First-principles data

ScGe₂BiSe₅ in P3m1 by rev-vdW-DF2 => lattice constant a 3.905 Å, lattice constant c 17.14 Å, density 5.827 g/cm³, mean distance to the nearest neighbour 2.695 Å
cubic LaAlO3 in Pm-3m, -0.5% biaxial strain in the (001) plane by LAK => mean electron mass 0.55 electron masses
SnSe₂, nanosheet, cell parameters taken from SnS₂ by LDA => electron affinity 5.1 eV
TiZrC2 in P4/nmm by r²SCAN (remark: doubtful) => density of states within about 0.2 eV of the Fermi level 0.131 states/eV per atom
Sr₂RuO₂S₂ in Imm2, +2% (001) biaxial strain by r²SCAN => lattice constant a 3.926 Å, lattice constant b 4.682 Å, lattice constant c 14.32 Å, density 4.700 g/cm³, mean distance to the nearest neighbour 2.317 Å, shortest distance from S to its first shell of neighbours 2.403 Å
CdBi2Te4, sheet, on the lattice of MnBi2Te4 by HSE06 => calculated band gap 1.2 eV
InGa₂N₃ in Cm by PBEsol => volume 13 Å³ per atom
15R-ZnS by LDA => calculated band gap 1.7 eV [experiment: ZnS (cubic, F-43m): band gap = 3.68 eV (298 K)]
Cd₄Se₃Te in P3m1, (0001) biaxial strain, ε∥ = +2.4%, ε⊥ = 0 by HSE06 => calculated band gap 0.9 eV
pyrochlore Lu2Ti2O7 in Fd-3m by HSE06 => calculated band gap 4.1 eV
calcite-type GaBO₃ by PBEsol => lattice constant a 4.590 Å, lattice constant c 14.17 Å, density 4.952 g/cm³, mean distance to the nearest neighbour 1.505 Å, shortest distance from O to its first shell of neighbours 1.382 Å, longest distance from O to its first shell of neighbours 1.382 Å [experiment: a = 4.566, c = 14.176 Å (100 K, diffraction)]
Pd₃Nb₂Te₈ in Pbam by PET-OMat-S (machine-learned potential) => energy of formation -0.4 eV per atom
WMo2S6 in P3m1, +2% uniaxial strain along [11-20], other dimensions held by PBEsol (remark: doubtful) => mean electron mass 0.65 electron masses
omega-phase Ti, -1.6% (112̄0) biaxial strain by PBE (remark: without LO-TO splitting) => top optical phonon 221 cm⁻¹
Cu3Au-type TaIr₃ by PET-OMat-S (machine-learned potential) (remark: without LO-TO splitting) => top optical phonon 169 cm⁻¹
SrZn₂N₂ in P2/m, uniaxial strain ε = -1.6% along [100] by LAK => density of states within about 0.2 eV of the Fermi level 0.148 states/eV per atom
In₄Se₃S, nanosheet by PBE+D3(BJ) => mean electron mass 0.19 electron masses
Nb₄AsP₃ in C2, -0.8% (001) biaxial strain by PBEsol => lattice constant a 4.700 Å, lattice constant b 11.27 Å, lattice constant c 4.753 Å, density 7.119 g/cm³, mean distance to the nearest neighbour 2.510 Å, shortest distance from As to its first shell of neighbours 2.538 Å
MgCdSn₂O₆ in R3, -1% (0001) biaxial strain by SevenNet-l3i5 (machine-learned potential) => energy relative to the unstrained cell 2.401 meV/atom, mean in-plane stress, positive in tension -3.104 GPa
Zn₂SiO₄ phase II, under +4.5% shear between [110] and [001] by MACE-MPA-0+D3(BJ) (machine-learned potential) => energy relative to the unstrained cell 4.725 meV/atom, shear stress 2.895 GPa
KMoIn₂F₆ in Fm3̄m by rev-vdW-DF2 => net moment 0.3 μB per atom
GaSe, nanosheet by HSE06@PBE => calculated smallest direct gap 2.702 eV
AuScSe₂ in P3m1, (112̄0) biaxial strain, ε∥ = +2.4%, ε⊥ = 0 by PET-OMAD-S (machine-learned potential) (remark: without LO-TO splitting) => top optical phonon 292 cm⁻¹
Cs₂MnNiI₆ in P3̄m1, -3.6% strain along the [11̄00] axis, no transverse cell relaxation by PBE (remark: doubtful) => hole mass (harmonic mean over directions) 1.511 m_e
HfTi₃O₈ in Cmmm, uniaxial strain ε = -1% along [100] by PET-OMAD-S (machine-learned potential) => energy relative to the unstrained cell 1.311 meV/atom, uniaxial stress, positive in tension -3.910 GPa
ScYAl₂O₆ in P3̄m1, at 10 gigapascals by PBE => change in volume -4.842 %
HfZrS₂Se₂ in C2, ordered C2 structure with 50% unlike-atom pairs by r²SCAN => energy of formation -1.4 eV per atom
matlockite-type SrFBr in P4/nmm by PBE => lowest optical phonon at the zone centre (negative if imaginary) 83.38 cm⁻¹, mean electronic relative permittivity 3.167, long-wavelength refractive index (mean over directions) 1.780, birefringence (extraordinary less ordinary index) -0.042 [experiment: refractive index = 1.711 (powder, at 589 nm, along c, grain immersion in white light)]
BaSrZr2O6 in Amm2 by PBEsol (remark: doubtful: the result may have an error that comes from the set-up or the analysis) => mean electron mass 0.52 electron masses
Cd₂SeTe in P3m1, +1.5% (0001) biaxial strain by PBE+D3+SOC (remark: doubtful: the gap is so narrow that the bands may be crossed or inverted) => calculated smallest direct gap 0.075 eV
SnSi₇C₈ in Pm, under +4.5% shear between [010] and [100] by PBEsol => mean distance to the nearest neighbour 1.889 Å, shortest distance from Si to its first shell of neighbours 1.822 Å, longest distance from Si to its first shell of neighbours 1.964 Å
CuInC₂O₆ in R3̄, +2.25% (0001) biaxial strain by PBEsol+D3(BJ) => volume 10 Å³ per atom